[TM] cubic perovskite lanthanum orthoferrite: density of states within about 0.2 eV of the Fermi level = 0.526 states/eV per atom, spin polarisation near the Fermi level = -66.03 %, largest spin moment on one atom = 2.473 μB; vs experiment: LaFeO3 (orthorhombic perovskite, Pnma): ordered moment = 4.6 μB (for Fe)
[SCAN] MoCuAl₄ in I4/mmm, #139, on the lattice of TiCuAl4: density of states within about 0.2 eV of the Fermi level = 0.153 states/eV per atom
[optB88-vdW] AlZrIn₆ in P4/mmm, #123: density of states within about 0.2 eV of the Fermi level = 0.389 states/eV per atom
[DFT-r2SCAN] Ag3Zn in I4/mmm: density of states within about 0.2 eV of the Fermi level = 0.262 states/eV per atom, mean Fermi velocity = 13.95 10⁵ m/s, Drude plasma energy (mean over directions) = 9.163 eV, Drude plasma energy (in the basal plane) = 9.111 eV, Drude plasma energy (along c) = 9.264 eV, resistivity times mean free path, ρλ (mean over directions) = 8.433 10⁻¹⁶ Ω m²
[WC] TiV₂Si₆ in C222, #21, on the lattice of TiNb2Si6: density of states within about 0.2 eV of the Fermi level = 0.380 states/eV per atom
[DFT-r2SCAN] Hg₃SnSeTe₃ in P4/mmm, #123, on the lattice of Pb3SnSeTe3: density of states within about 0.2 eV of the Fermi level = 0.501 states/eV per atom
[HSE12s] GaSi₅ in P-6m2, #187: density of states within about 0.2 eV of the Fermi level = 0.350 states/eV per atom
[vdW-DF-cx] Co2SnGe2 in P-3m1, on the lattice of Co2GaGe2: density of states within about 0.2 eV of the Fermi level = 0.459 states/eV per atom